We ran PBEsol on Pb4SiGe5 (Cm) and found that its density of states within about 0.2 eV of the Fermi energy is 0.131 states/eV per atom, its G_Hill is 22.64 GPa, its E_VRH is 58.25 GPa, its ν (Hill average) is 0.286, its aggregate compressional wave velocity VP is 3.282 km/s and its aggregate shear-wave velocity VS is 1.796 km/s. We ran HSE06 on mercury peroxide (Pa-3) (under 10 GPa pressure) and found that its volume per atom is 12.6 Å³ per atom. In experiments on HgO2 (Pbca) at ambient pressure, the volume is 14.62 Å³/atom (diffraction). We ran PET-OMat-S (machine-learned potential) on ScAuO2 (R-3m) and found that its G_Hill is 35.95 GPa, its E_VRH is 98.54 GPa, its elastic modulus C11 is 181.3 GPa, its elastic modulus C12 is 58.38 GPa, its elastic modulus C13 is 101.2 GPa and its elastic modulus C33 is 330.6 GPa. We ran PBEsol on MgBeZn2S4 (R3m) and found that its elastic modulus C13 is 45.68 GPa, its elastic modulus C33 is 148.6 GPa, its elastic modulus C44 is 23.87 GPa, its ν (Hill average) is 0.322, its aggregate compressional wave velocity VP is 5.976 km/s and its aggregate shear-wave velocity VS is 3.061 km/s. We ran PBEsol on Pt6AuBi (Fm-3m) and found that its ν (Hill average) is 0.412, its aggregate compressional wave velocity VP is 3.738 km/s, its aggregate shear-wave velocity VS is 1.446 km/s and its Debye temperature (elastic) is 192.4 K. We ran HSE06+BSE on tetragonal BaO2 (I4/mmm) (+3.6% shear strain between [001] and [110]) and found that its Eb^exc of the direct-exciton ground state is 0.900 eV and its n at 589 nm including e–h interaction is 1.914. In the lab, unstrained BaO2 (I4/mmm) shows a refractive index of 1.775 (at 589 nm, middle principal value). We ran HSE06 on Sb3AlP3As (Amm2) and found that its calculated band-gap energy is 0.00 eV. We ran DD-r2SCANH on RbPbIrH6 (P3m1) (fixed KPbIrH6 cell) and found that its calculated min. direct gap is 3.856 eV.